Calculated properties

crystal & space group & functional & remark & result & measured \\
\hline
alamosite (lead metasilicate) & - & r²SCAN+D3 & - & a-axis length 11.170 Å; cell length b 7.014 Å; cell length c 12.928 Å; interaxial angle β 119.66 degrees & a = 11.195, b = 7.037 Å (single crystal, single-crystal X-ray diffraction, on the paper's own axes) \\
PrLuSe3 & Cmcm & HSE06 & - & a-axis length 4.038 Å; cell length b 13.128 Å; cell length c 9.953 Å & a = 4.005, b = 12.996, c = 9.865 Å (193 K, diffraction, on the paper's own axes) \\
HgTe & F-43m & r²SCAN0 & - & a-axis length 6.519 Å & a = 6.453 Å (zincblende, 300 K) \\
lanthanum gold antimonide (LaAuSb₂) & P4/nmm & vdW-DF-cx & - & a-axis length 4.441 Å; cell length c 10.329 Å & a = 4.434, c = 10.472 Å (tetragonal ZrCuSi2 type, powder XRD) \\
WOCl₄ (tungsten oxytetrachloride) & I4 & revTPSS & it relaxed far from the starting structure & a-axis length 10.530 Å; cell length c 3.945 Å & a = 8.48, c = 3.99 Å \\
chalcopyrite CuInSe2 & I-42d & PBE & - & a-axis length 5.870 Å; cell length c 11.815 Å & a = 5.8, c = 11.5 Å (chalcopyrite) \\
C15 LaPt₂ & Fd3̄m & PBE+D3 & - & a-axis length 7.770 Å & a = 7.776 Å (C15) \\
In1 K1 O6 Te2 & Pnma & LDA & - & a-axis length 12.840 Å; cell length b 5.841 Å; cell length c 7.834 Å & a = 13.304, b = 5.834, c = 8.251 Å (298 K, diffraction, on the paper's own axes) \\
rhombohedral samarium & - & OFR2 & - & a-axis length 3.625 Å; cell length c 26.069 Å & a = 3.62, c = 26.25 Å (α) \\
B12 H10 O24 Zn1 & P2₁/c & PBE & - & a-axis length 11.722 Å; cell length c 8.790 Å; interaxial angle β 101.89 degrees & - \\
half-Heusler TiPtSn & F-43m & RPBE & - & a-axis length 6.272 Å & a = 6.16 Å (diffraction) \\
sodium ytterbium sulfide (NaYbS₂) & R3̄m & RPBE & - & a-axis length 4.019 Å; cell length c 20.258 Å & a = 3.901, c = 19.736 Å (diffraction) \\